We ran r2SCAN meta-GGA on MgBa2C6O6N6 [R-3] and found that its average volume per atom is 11.4 Å³/atom. Experimentally, it has a volume of 11.37 Å³/atom (153 K, diffraction).

We ran r2SCAN+rVV10 on Mo2ThGe2C [P4/mbm] and found that its average volume per atom is 16.6 Å³/atom.

We ran r2SCAN+U on Pd3MnO6 [Cmmm] and found that its average volume per atom is 11.2 Å³/atom.

When VMn3P4 [Pm] is calculated with r2SCAN meta-GGA, the average volume per atom is 13.3 Å³/atom.

When Y10Sb3Te3 [P-62m] is calculated with r2SCAN+rVV10, the average volume per atom is 27.1 Å³/atom.

We ran r2SCAN meta-GGA on Hf2Fe3Co [P63/mmc] and found that its average volume per atom is 14.4 Å³/atom.

When Al3CuSc3Ge2 [P-62m] is calculated with r2SCAN meta-GGA, the average volume per atom is 17.2 Å³/atom.

We ran r2SCAN meta-GGA on In3GeO6 [R-3] and found that its average volume per atom is 12.8 Å³/atom.

We ran r2SCANh on WTi15S32 [R-3m] and found that its average volume per atom is 19.7 Å³/atom.

We ran r2SCAN meta-GGA on wurtzite-derived Mg2SbN3 [Cmc21] and found that its average volume per atom is 13.5 Å³/atom.

We ran r2SCAN meta-GGA on Zn2PtCa3 [Pnma] and found that its average volume per atom is 25.9 Å³/atom.

We ran r2SCAN meta-GGA on Ag4In [Pnma] and found that its average volume per atom is 18.2 Å³/atom.

When SnCaGeO5 [C2/c] is calculated with HSE06 hybrid DFT, the average volume per atom is 12.9 Å³/atom.

When TiSnO4 [P-421m] is calculated with r2SCAN+rVV10, the average volume per atom is 11.2 Å³/atom.

We ran r2SCAN meta-GGA on Sn3RhMn2 [Cmmm] and found that its average volume per atom is 20.1 Å³/atom.

We ran r2SCAN+rVV10 on Bi2InNa3 [P21/c] and found that its average volume per atom is 29.7 Å³/atom. Experiment gives it a volume of 30.25 Å³/atom (diffraction).

We ran r2SCAN meta-GGA on Hf8As16H [Pm] (without spin polarization) and found that its average volume per atom is 18.1 Å³/atom.

We ran r2SCAN+rVV10 on TaCsI6 [C2/c] and found that its average volume per atom is 40.5 Å³/atom.

When ordered Zr0.875Ti0.125OSe [R3] is calculated with r2SCANh, the average volume per atom is 16.2 Å³/atom.

We ran r2SCAN+rVV10 on Ga10NiLa2 [I4/mmm] and found that its average volume per atom is 18.7 Å³/atom.

We ran HSEsol on Ba2PI [R-3m] and found that its average volume per atom is 39.2 Å³/atom.

We ran vdW-DF-cx on Ga17Ca18SbSe18S27 [P3m1] and found that its average volume per atom is 24.2 Å³/atom.

When TlHgSe [C2/m] is calculated with r2SCAN meta-GGA, the average volume per atom is 30.1 Å³/atom.

We ran r2SCAN+rVV10 on ordered CdSe0.2S0.8 [I-4m2] and found that its average volume per atom is 25.7 Å³/atom.

We ran r2SCAN meta-GGA on ZnMoO4 [P-1] and found that its average volume per atom is 14.4 Å³/atom. Experimentally, it has a volume of 14.27 Å³/atom (diffraction).

When IrSb7Te16F48 [P1] is calculated with r2SCAN+rVV10, the average volume per atom is 18.4 Å³/atom.

We ran r2SCAN+rVV10 on MoAg2Br6 [R-3] and found that its average volume per atom is 26.5 Å³/atom.

We ran HSE06 hybrid DFT on Sc2GeTe4 [C2/m] and found that its average volume per atom is 29.9 Å³/atom.

We ran r2SCAN+rVV10 on HgCuAgSiS4 [Pc] (without spin polarization) and found that its average volume per atom is 20.4 Å³/atom.

We ran r2SCAN+rVV10 on GaZn2O2N [Cmc21] and found that its average volume per atom is 11.6 Å³/atom.

We ran r2SCAN meta-GGA on FeB-type manganese monoboride [Pnma] and found that its average volume per atom is 8.3 Å³/atom. In the lab, MnB (Pnma) shows a volume of 8.58 Å³/atom (diffraction).

We ran r2SCAN meta-GGA on Ru2MoV3 [Cmmm] and found that its average volume per atom is 13.6 Å³/atom.